Computed values

monoclinic magnesium cobalt oxide (MgCo3O4) (#12)
functional: rigid-ion Morse (force field)
remark: not the ground state
lowest zone-centre optic mode frequency (negative when imaginary): 147.4 cm-1

tetragonal scandium aluminum nitride (ScAlN2) (#123), (110) surface, 6.5 Å film
functional: DFT (PBE)
electron affinity χ: 2.4 eV

trigonal MgCdSSe (#156), (11-20) surface, 8.3 Å film
functional: HSE06@PBE
calculated minimum direct band gap: 3.217 eV

B2 ScCu, neutral V(Sc), 32-atom cell, Cu-rich
functional: MACE-MPA-0 (machine-learned potential)
formation energy: 1.7 eV

cubic bismuth gallium bromide (Bi3GaBr3) (#221)
functional: DFT (PBEsol)
E_f: -0.3 eV per atom

hexagonal rubidium iron chloride (RbFeCl3) (#194)
functional: HSE06 hybrid DFT
maximum local spin moment: 3.644 Bohr magnetons
observed: ordered moment 2 μB (for Fe, 1.6 K, neutron powder diffraction)

6R-lead(II) iodide (#166), sheet, 1 layer
functional: revPBE+D3(BJ)
calculated minimum direct band gap: 3.033 eV
observed: PbI2 (P63mc): optical gap 2.58 eV (nanostructure, 3 layers, 3 nm, 4 K, exciton photoluminescence peak wavelength)

LT-TiPtGe, (110) surface, 10.5 Å film
functional: DFT (PBEsol)
electron affinity χ: 4.2 eV

rhombohedral Ti2CO (#166), (11-20) surface, 4.5 Å film
functional: DFT (PBEsol)
work function: 3.5 eV

monoclinic indium aluminum antimonide (InAl4Sb5) (#8), neutral V(Al) (site 1 of 4), 30-atom cell, from the pure elements
functional: MACE-MPA-0 (machine-learned potential)
formation energy: 1.6 eV

2H-silver cobalt oxide
functional: DFT (PBE)
volume: 11 Å³/atom

trigonal intermetallic PtCu2 (#164), Au(Pt), 1 in 9
functional: DFT (PBE)
remark: doubtful: the average over energy may be far from the value at the Fermi level itself, and can even change the other way
density of states within about 0.4 eV of the Fermi energy: 0.401 states/eV per atom

beta-SbO2 (C2/c), Te substituting for Sb (4-fold site), 1 in 12
functional: PET-OMat-S (machine-learned potential)
substitution energy E_sub: 1.7 eV

ZnCd3S4 (P-43m), neutral Zn vacancy, 32-atom cell
functional: r2SCAN meta-GGA
remark: doubtful: the moment doesn't fit the electron count, so bands are partly filled on this k-mesh
total spin moment m_s of the cell: 0.885 Bohr magnetons
maximum local spin moment: 0.095 Bohr magnetons

SiO2 (Cc)
functional: HSE06@PBE
calculated band-gap energy: 7.6 eV
observed: SiO2 (phase not stated): band gap 9.0 eV (300 K)

hexagonal La2O2S (P-3m1)
functional: DFT (PBE)
a-axis length: 4.069 Å
cell length c: 6.969 Å
theoretical density: 5.681 g/cm^3
average nearest-neighbour interatomic distance: 2.552 Å
min. internuclear distance: 2.427 Å
observed: a = 4.04, c = 6.89 Å (Ce2O2S type), density 5.81 g/cm³ (hexagonal)

orthorhombic intermetallic CoCuAl2 (#31), (100) surface, 4.1 Å film
functional: DFT (PBE)
work function: 4.6 eV

monoclinic dicopper tin trisulfide, Hg(Cu) (site 2 of 2), 25% Hg
functional: PBE+D3
calculated maximum bandgap in the neighbourhood of the Fermi energy: 0.263 eV
calculated gap between the highest occupied and lowest unoccupied levels: 0.000 eV

tetragonal lanthanum manganese cobalt silicide (La2MnCoSi2) (#115)
functional: DFT (PBEsol)
calculated band-gap energy: 0.0 eV

intermetallic ZrNi, (001) film, about 8 Å thick
functional: DFT (PBE)
a-axis length: 3.302 Å
length of lattice vector b: 9.988 Å
average nearest-neighbour interatomic distance: 2.576 Å
separation of the outermost nuclei along the surface normal: 5.952 Å

tetragonal intermetallic TiNbW2Al12 (#139)
functional: DFT (PBEsol)
volume: 15 Å³/atom

copper, (0001) film, about 10 Å thick
functional: DFT-LDA
work function: 5.2 eV

orthorhombic bismuth phosphate (#63), (001) surface, 7.2 Å film
functional: HSE06@PBE
electron affinity χ: 2.6 eV

monoclinic magnesium metasilicate (#12), (001) surface, 5.5 Å film
functional: DFT-LDA
electron affinity χ: 3.9 eV

trigonal tin germanide (SnGe15) (#156), neutral V(Ge) (site 3 of 15), 48-atom cell, Sn-rich
functional: AM05
remark: doubtful: it includes the strain energy of another functional's geometry
formation energy: 2.2 eV

Hf2Zr4TiNbO16 (Imm2)
functional: MACE-MPA-0 (machine-learned potential)
volume: 13 Å³/atom

rhombohedral CaMgSiCO6 (#146)
functional: MACE-MPA-0 (machine-learned potential)
remark: doubtful: the cell and its end members may not have kept one structure
excess enthalpy over a mechanical mixture of R-3 CaMgC2O6 and R-3 CaMgSi2O6: 119.8 meV per atom

trigonal magnesium germanium nitride (#156), (11-20) surface, 9.6 Å film
functional: DFT (PBEsol)
IP: 4.9 eV

cinnabar HgTe (P3121)
functional: DFT (PBE)
a-axis length: 4.740 Å
cell length c: 10.41 Å
theoretical density: 8.075 g/cm^3
average nearest-neighbour interatomic distance: 2.744 Å
min. internuclear distance: 2.744 Å
observed: HgTe (coloradoite, F-43m): density 8.04 g/cm³

CsCl-type ScRu
functional: DFT (PBEsol)
density of states within about 0.2 eV of the Fermi energy: 0.988 states/eV per atom
mean Fermi velocity ⟨v_F⟩: 4.908 10⁵ m/s

Heusler LiAg2In (Fm-3m)
functional: DFT (PBE)
E_f: -0.2 eV per atom

orthorhombic In2GaAsSb2 (#44), (010) surface, 20.2 Å film
functional: r2SCAN meta-GGA
IP: 4.6 eV